SCAN gives cubic MoWNbTa (space group F-43m) (remark: doubtful: it includes the strain energy of another functional's geometry) a ΔE_f of -0.12 eV per atom. HSE06 predicts that MgInGaO4 (space group R3m) (-1% biaxial strain in the (0001) plane) has a calculated band gap of 3.81 eV. PBEsol predicts that trigonal CaSrNI (space group P-3m1) has a frequency of the lowest Γ-point optical mode (negative values denote imaginary frequencies) of 49.01 cm⁻¹, an ε_∞ (isotropic average) of 5.809, a polarization-averaged long-wavelength refractive index of 2.410 and a linear birefringence (e-ray index minus o-ray index) of 0.012. PBEsol predicts that monoclinic CO2 (space group C2) (biaxial ε_∥ = -3%, (001) plane) has a volume of 8.8 Å^3/atom. As measured, unstrained CO2 (Pa-3) has a volume of 14.82 Å³/atom (150 K, diffraction). PBEsol gives monoclinic Ca5B3O9F (space group Cm) (+0.75% uniaxial strain parallel to [010]) a static dielectric constant ε_0 of 11.6. PBEsol gives tetragonal Al3W8C (space group P422) a density of states N(E) averaged over approximately E_F ± 0.4 eV of 0.629 states/eV per atom. BEEF-vdW predicts that tetragonal LiSbTe2 (space group P4mm) has a frequency of the lowest Γ-point optical mode (negative values denote imaginary frequencies) of -50.88 cm⁻¹. GW (G0W0 from r²SCAN) gives Mg2Zn3Se5 (space group R3m) a calculated direct band gap of 2.965 eV. r2SCAN gives rhombohedral SrSb2Sc2O7 (space group R32) a hole effective mass m_h* harmonically averaged over directions of 1.579 mₑ. PBEsol gives HfPt3Zr4N2 (space group Fmmm) a frequency of the lowest Γ-point optical mode (negative values denote imaginary frequencies) of -199.9 cm⁻¹. r2SCAN predicts that cubic SnCa6O8 (space group Fm-3m) (P = 4.5 GPa) has a frequency of the lowest Γ-point optical mode (negative values denote imaginary frequencies) of 136.6 cm⁻¹, an average lattice thermal conductivity at room temperature of 12.49 W/(m K) and an isotopically pure lattice thermal conductivity κ_pure at room temperature, averaged over x, y and z of 12.72 W/(m K). PBEsol predicts that Rb2PbO3 (space group Cmc21) has a volume of 20.2 Å^3/atom. In the lab, it shows a volume of 20.34 Å³/atom (diffraction). r2SCAN predicts that tetragonal W3GeSi2 (space group P4/mmm) has a calculated band gap of 0.00 eV. DD-RSH-CAM predicts that rhombohedral GaS (space group R-3m) (shear strain of +2.25% between the [11-20] and [0001] directions) has a calculated direct band gap of 3.098 eV. In experiments on GaS (3-layer polytype, R-3m), the band gap is 2.55 eV (film, room-temperature photoluminescence). PBEsol predicts that In2N (space group P63mc) (on the lattice of Sc2N) has a frequency of the lowest Γ-point optical mode (negative values denote imaginary frequencies) of 33.63 cm⁻¹. r2SCAN predicts that monoclinic MoZr5 (space group C2/m) has a volume of 21.8 Å^3/atom. PBEsol predicts that rhombohedral Bi6Ag3PtNi2 (space group R-3) (remark: without LO-TO splitting) has a top zone-centre optical mode of 174 cm⁻¹. G0W0+BSE gives monoclinic K4H2ClBr (space group P2/m) (P = 4 GPa) an E_b (lowest direct exciton) of 1.090 eV, a lowest bright exciton energy of 5.992 eV and a refractive index at 589 nm including excitonic effects of 1.699. r2SCAN predicts that Cd2HgZnTe4 (space group P3m1) (+6.75% shear strain between [0001] and [11-20]) has a calculated band gap of 0.55 eV. optPBE-vdW gives MgCoGe (space group P4/nmm) (+0.75% biaxial strain in the (001) plane) a volume of 15.7 Å^3/atom. MN15-L predicts that VSeBr (space group P21/m) (at 2 GPa) has a largest atomic spin magnetic moment of 2.167 Bohr magnetons. r2SCAN gives orthorhombic AlGa4P4Sb (space group Imm2) (biaxial ε_∥ = -3%, (001) plane) a frequency of the lowest Γ-point optical mode (negative values denote imaginary frequencies) of 62.37 cm⁻¹. PBEsol predicts that KSrI3 (space group Cmcm) (at 8 GPa) has a frequency of the lowest Γ-point optical mode (negative values denote imaginary frequencies) of 36.32 cm⁻¹, an ε_∞ (isotropic average) of 4.895 and a polarization-averaged long-wavelength refractive index of 2.212. r²SCAN+D3(BJ) gives HgO (space group P3221) (+2.4% uniaxial strain along [0001]) a volume of 16.4 Å^3/atom. Experiment gives unstrained HgO (Imm2) a volume of 16.13 Å³/atom (diffraction).